1. NbWMoS6 in P3m1, -3% uniaxial strain along [11-20]: r2SCAN near-Fermi-level density of states (DOS, window half-width ≈ 0.2 eV) 0.281 states/eV per atom
2. AlMn2B2 MAB phase in Cmmm, parallel spin alignment: HSE03 magnetization M 0.20 Bohr magnetons per atom
3. Zn5HgSe2Te4 in P3m1: r2SCAN volumetric mass density 5.982 g/cc, average distance from each atom to its closest neighbor 2.579 angstrom, unit cell dimension a 4.262 angstrom, c lattice constant 21.10 angstrom, ⟨d⟩ from the Hg site to its 4 NNs 2.777 angstrom
4. CdZn2Se3 in Cmc21: PBEsol (remark: without LO-TO splitting) highest phonon wavenumber at q = 0 (without LO–TO splitting) 220 1/cm
5. La2BaO4 in Cmcm: PBEsol E_form -3.24 eV atom⁻¹
6. SnCu5 in Cmmm, under 4 GPa pressure: PBEsol near-Fermi-level density of states (DOS, window half-width ≈ 0.2 eV) 0.280 states/eV per atom
7. GeS2 in I-42d, -3% strain applied along the [001] axis: PET-OMat-S (machine-learned potential) strain energy per atom 0.963 meV atom⁻¹, uniaxial stress (tension positive) -0.399 GPa
8. Bi8TeSe3O2 in Pm: r2SCAN+D3(BJ) mean atomic volume 29.4 Å³ per atom
9. CrTa3Zr2 in R-3m, +2.4% strain applied along the [1-100] axis: PBEsol reflectance R at λ = 589 nm 61.80 %, n at 589 nm 3.989, extinction coefficient at 589 nm 4.109, n at 193 nm 1.372, extinction coefficient at 193 nm 2.685
10. Co2TiB4 in Immm: r2SCAN unit cell dimension a 2.989 angstrom, lattice parameter b 3.071 angstrom, c lattice constant 12.26 angstrom, volumetric mass density 6.167 g/cc, average distance from each atom to its closest neighbor 1.916 angstrom
11. Ni5Co6Ir in Cmmm: PET-OMat-S (machine-learned potential) lowest ω_opt(Γ) (< 0 if imaginary) 124.9 1/cm
12. Al3Ga2N5 in Imm2, +4.5% shear deformation between [001] and [100]: PBEsol calculated lowest direct band-gap energy E_dir 2.869 eV; vs experimental value: Al0.6Ga0.4N (alloy, wurtzite, P63mc): band gap 4.72 eV (film, 295 K, optical transmission)
13. Ga2In2MgSr in P-3m1: PBEsol E_form -0.30 eV atom⁻¹
14. KPF6 in R-3, +3.6% shear deformation between [0001] and [11-20]: HISS electron band mass 0.59 mₑ
15. ScAgSe2 in P3m1: r2SCAN B0 63 GPa
16. SnCr2Ag2S6 in C2/c: r2SCAN harmonic average of the effective mass of holes over crystal directions 1.464 mₑ, maximum site-projected spin moment 3.019 μB, total energy minus that of the C2/m configuration in which 67% of pairs are unlike -1.313 meV atom⁻¹
17. NiPd2Fe3 in C2/m, under 9 GPa pressure: vdW-DF-C09 magnetization M 1.58 Bohr magnetons per atom
18. Pb5SnS2Se4 in C2/m: HSE06 calculated band-gap energy 0.51 eV
19. scheelite LuLiF4: mBEEF E_form -3.98 eV atom⁻¹
20. Sn2NiCu5 in R3m: PET-OMat-S (machine-learned potential) (remark: without LO-TO splitting) highest phonon wavenumber at q = 0 (without LO–TO splitting) 194 1/cm
21. CuLuO2 in P63/mmc: r2SCAN (remark: without LO-TO splitting) highest phonon wavenumber at q = 0 (without LO–TO splitting) 747 1/cm
22. YS2 in P21/c: r2SCAN+SOC electron band mass 0.37 mₑ
23. AlRhU in P-62m: PBEsol E_form -0.45 eV atom⁻¹
24. Ni3IrHf4 in R-3m: LDA (remark: doubtful: it includes the strain energy of another functional's geometry) E_form -0.57 eV atom⁻¹
25. InAl3N3Sb in Cm: MACE-MPA-0 (machine-learned potential) E_form -0.69 eV atom⁻¹
26. Pt2Fe2V in C2/m, -2% strain applied along the [010] axis: PET-OMat-S (machine-learned potential) strain energy per atom 1.410 meV atom⁻¹, uniaxial stress (tension positive) -1.582 GPa
27. PbCd4S3Se2 in C2/m: PBEsol E_form -0.52 eV atom⁻¹
28. BiRuNaSbO6 in R3: optPBE-vdW magnetization M 0.10 Bohr magnetons per atom
29. FeAl5V2 in Cmmm: PBEsol near-Fermi-level density of states (DOS, window half-width ≈ 0.2 eV) 0.650 states/eV per atom, spin polarization around the Fermi energy -9.22 %, maximum site-projected spin moment 2.479 μB
30. Co4Rh in I4/m: PBEsol magnetization M 1.49 Bohr magnetons per atom
31. InPd2 in C2/m: PBEsol near-Fermi-level density of states (DOS, window half-width ≈ 0.2 eV) 0.293 states/eV per atom, Voigt–Reuss–Hill shear modulus 53.65 GPa, E_VRH 144.5 GPa, νH 0.347, polycrystalline longitudinal elastic wave velocity vl 4.513 km/s, S-wave velocity of the polycrystalline material 2.185 km/s
32. AlCo2YCa in Imm2: PBEsol Debye temperature derived from elastic moduli 346.1 K